Simulation summary

Compound	Symmetry	System	Theory	Remark	Result	measured
rhombohedral CrFrSe₂	R3m, No. 160	-	PBEsol	-	theoretical widest gap near the Fermi level 0.815 eV; theoretical gap between filled and empty levels 0.815 eV	-
orthorhombic Mo₂NbW (100)	Immm, No. 71	6.3 Å thick	HSE06	-	density of states within about 0.2 eV of the Fermi level 0.653 states/eV per atom	-
rhombohedral F₆SnZn	R-3, No. 148	substitutional indium on the tin site (In_{Sn}), 1 out of 4	PBEsol	-	theoretical widest gap near the Fermi level 3.736 eV; theoretical gap between filled and empty levels 0.000 eV	-
Ru5Si3	Pbam	Fe substituting for Ru (next to 7 Ru and 6 Si), 1 in 20	BLYP	-	spin polarisation near the Fermi level -6.50 %; net spin moment of the cell 2.945 μB; largest spin moment on one atom 2.332 μB	-
trigonal Hf₄S₃Se₅	P3m1, No. 156	substitutional antimony on the selenium site (Sb_{Se}) (site 4 of 5), 1 out of 20	PET-OMat-S+D3(BJ) (machine-learned potential)	-	substitution energy 2.49 eV	-
trigonal Co₂CuTi₃	P-3m1, No. 164	-	SevenNet-l3i5 (machine-learned potential)	-	elastic constant C44 24.20 GPa; Poisson's ratio (Hill average) 0.416; longitudinal speed of sound in a polycrystal 5.065 km/s; transverse speed of sound in a polycrystal 1.923 km/s; elastic Debye temperature 273.8 K	-
AuCuPd₂Sn₄	-	(10-10)-oriented film, t ≈ 11 Å, outermost Sn atoms replaced with Pb	optPBE-vdW	-	density of states within about 0.2 eV of the Fermi level 0.490 states/eV per atom	-
monoclinic Cs₄O₄Rh (010)	C2/m, No. 12	6.6 Å thick	PBEsol	-	surface energy 0.33 J/m2	-
Sc2NiAl4Ge2	I4/mmm	-	LDA	doubtful: it includes the strain energy of another functional's geometry	formation energy -0.64 eV/atom	-
trigonal C₂Mo₃N₂Ti	P3m1, No. 156	neutral missing nitrogen atom (V_{N}) (next to 6 Mo), 32-atom simulation cell, with respect to the elemental phases	PBEsol	-	formation energy 2.77 eV	-
cubic Be₃Mn₄O₁₂SeSi₃	P-43n, No. 218	-	r²SCAN	not the ground state	formation energy -2.60 eV/atom	-
trigonal Co₂Cu₃Zr₃	P31m, No. 157	-	HISS	-	density of states within about 0.4 eV of the Fermi level 0.543 states/eV per atom	-
trigonal HgS₂Sn	P-3m1, No. 164	-	HSE06	doubtful: it relaxed to a cell whose proportions differ from the given one's by over 8%	theoretical smallest direct gap 1.036 eV	-
monoclinic AsCsNa₄PRb	C2, No. 5	-	r²SCAN	-	energy of mixing from CsRbNa4As2 and CsRbNa4P2 in the Pmm2 structure 0.256 meV/atom	-
tetragonal Ta₃W	P4/mmm, No. 123	-	r²SCAN	doubtful	energy of mixing from W and Ta in the Im-3m structure -40.79 meV/atom	-
orthorhombic BaO₈Si₂U	Cmcm, No. 63	substitutional indium on the silicon site (In_{Si}), 1 out of 4	PBEsol	-	net spin moment of the cell 0.953 μB; largest spin moment on one atom 0.160 μB	-
monoclinic AlAs₅Ga₅Sb	Cm, No. 8	-	HSE06	-	theoretical widest gap near the Fermi level 1.259 eV; theoretical gap between filled and empty levels 1.259 eV	-
NiAu2In	I4/mmm	(100) surface, 4.0 Å film	BEEF-vdW	doubtful: it includes the strain energy of another functional's geometry	surface energy 0.69 J/m2	-
monoclinic Bi₂O₆Ru	C2/m, No. 12	substitutional selenium on the bismuth site (Se_{Bi}) (8-fold site), 1 out of 8	r²SCAN	-	lattice constant a 16.09 Å; lattice constant b 3.759 Å; lattice constant c 8.242 Å; mean distance from the doped site to its 8 nearest neighbours 2.562 Å; change in volume per atom 3.154 %	-
tetragonal CdCu₆La₄Sn₈Zn	I-42m, No. 121	-	PET-MAD-S 1.6 (machine-learned potential)	-	volume 22.1 Å³/atom	-
Br₆NaRb₂Rh	-	(10-10)-oriented film, ~13 Å thick, indexed on the ordered crystal's axes, outermost Rb replaced by K	r²SCAN	-	electron affinity 3.89 eV	-
Nb10MoW	C2/m	-	r²SCAN	doubtful: it includes the strain energy of another functional's geometry	energy of mixing from Nb5Mo and Nb5W in the P-3m1 structure -0.375 meV/atom	-
monoclinic C₄TaW₂Zr (001)	P2₁/m, No. 11	9.0 Å thick	r²SCAN	-	theoretical band gap 0.00 eV	-
cubic IrRuScZr	F-43m, No. 216	-	HSE06	-	density of states within about 0.4 eV of the Fermi level 0.181 states/eV per atom	-
orthorhombic Al₃InN₄	Amm2, No. 38	-	RS-DDH	-	theoretical widest gap near the Fermi level 3.537 eV; theoretical gap between filled and empty levels 3.537 eV	-
cubic AsMnMo (110)	F-43m, No. 216	5.9 Å thick	PBEsol	doubtful	work function 4.46 eV	-
monoclinic SbSc₄Te₃	C2/m, No. 12	substitutional selenium on the tellurium site (Se_{Te}) (site 1 of 2), 1 out of 18	r²SCAN	-	lattice constant a 8.312 Å; lattice constant b 11.75 Å; lattice constant c 4.149 Å; mean distance from the doped site to its 6 nearest neighbours 2.793 Å; change in volume per atom -0.970 %	-
monoclinic O₅SSr₂	C2, No. 5	-	r²SCAN	-	elastic Debye temperature 272.9 K	-
monoclinic CuO₃Ta	C2/m, No. 12	-	r²SCAN	-	theoretical widest gap near the Fermi level 1.788 eV; theoretical gap between filled and empty levels 1.788 eV	CuO3Ta (R-3c): band gap 2.23 eV (powder, diffuse reflectance)
tetragonal Ge₂Rh₄Y (001)	P4₂/mnm, No. 136	9.6 Å thick	r²SCAN	-	work function 4.38 eV	-
hexagonal RhSc₃Si₂Y₃	P-62m, No. 189	-	r²SCAN	-	lattice constant a 7.481 Å; lattice constant c 4.201 Å; density 4.573 g/cm³; mean distance to the nearest neighbour 2.903 Å; mean distance from Si to its 9 nearest neighbours 3.018 Å	-
MgAg2SiSSe3	Cm	Cl substituting for Se (site 1 of 2), 1 in 12	r2SCAN+D3(BJ)-ATM	doubtful: it includes the strain energy of another functional's geometry	substitution energy 0.24 eV	-